DFT results

Calculations on europium hydride chloride (EuHCl) (P4/nmm, No. 129) with r2SCAN yield an atomic volume of 18.6 Å3/atom. Calculations on K2SrPbGe2O7 (P3) with r2SCAN yield an atomic volume of 18.1 Å3/atom. Calculations on wurtzite AlAs (P63mc) with HISS yield an atomic volume of 22.7 Å3/atom. In experiments on AlAs (F-43m), the volume is 22.67 Å³/atom (diffraction). With HSE06, we obtain for Br6 Ca1 Mg1 Na2 (R3, No. 146) an atomic volume of 29.4 Å3/atom. With PBEsol+D3, we obtain for Cd2 P4 Pb1 Sn1 (I-4, No. 82) an atomic volume of 25.0 Å3/atom. With HSE06, we obtain for GaAl3P2Sb2 (Cm) an atomic volume of 24.6 Å3/atom. With r2SCAN, we obtain for monoclinic TbHO<sub>2</sub> an atomic volume of 11.3 Å3/atom. With PBEsol, we obtain for Ba1 S4 Ti1 (C2/c, No. 15) an atomic volume of 26.7 Å3/atom. With HSE06, we obtain for Al5P2As2Sb (R3m) an atomic volume of 23.1 Å3/atom. Calculations on Au6 Si1 (R-3, No. 148) with PBEsol+SOC yield an atomic volume of 16.7 Å3/atom. With r2SCAN, we obtain for Mg5 Ni1 (P4/mmm, No. 123) an atomic volume of 19.4 Å3/atom. Calculations on Pd1 Pt3 V2 (Cmmm, No. 65) with MACE-MPA-0 (machine-learned potential) yield an atomic volume of 14.7 Å3/atom. With PET-OMat-S+D3(BJ) (machine-learned potential), we obtain for Rb2SnBr5Cl (I4mm) an atomic volume of 33.4 Å3/atom. Calculations on Ga4 S1 Se1 Te2 (Pm, No. 6) with LDA yield an atomic volume of 25.6 Å3/atom. Calculations on BaCu2InS4 (I-42m) with r2SCAN yield an atomic volume of 22.3 Å3/atom. Calculations on KCN6O2 (P-1) with HSE06 yield an atomic volume of 13.8 Å3/atom.